Crystal	Space group	measured	Theory	Remark	Result
monoclinic thallium gallium selenide	-	a = 10.772, b = 10.771, c = 15.636 Å (monoclinic layered, literature crystal structure, on the paper's own axes)	revPBE	it relaxed far from the starting structure	unit-cell edge length a 11.182 Å; b lattice parameter 11.240 Å; lattice constant c 16.742 Å; angle between the a and c axes 100.30 degrees
FeSi-type chromium monosilicide	-	a = 4.62 Å (B20 (FeSi type))	DFT-HSE06	-	unit-cell edge length a 4.661 Å
Bi4Si3O12	I-43d	a = 10.294 Å (eulytite)	rVV10	-	unit-cell edge length a 10.396 Å
orthorhombic AuLa	Pnma	a = 7.605 Å (single crystal, 295 K, single-crystal X-ray diffraction, on the paper's own axes)	AM05	-	unit-cell edge length a 7.520 Å; b lattice parameter 4.814 Å; lattice constant c 5.870 Å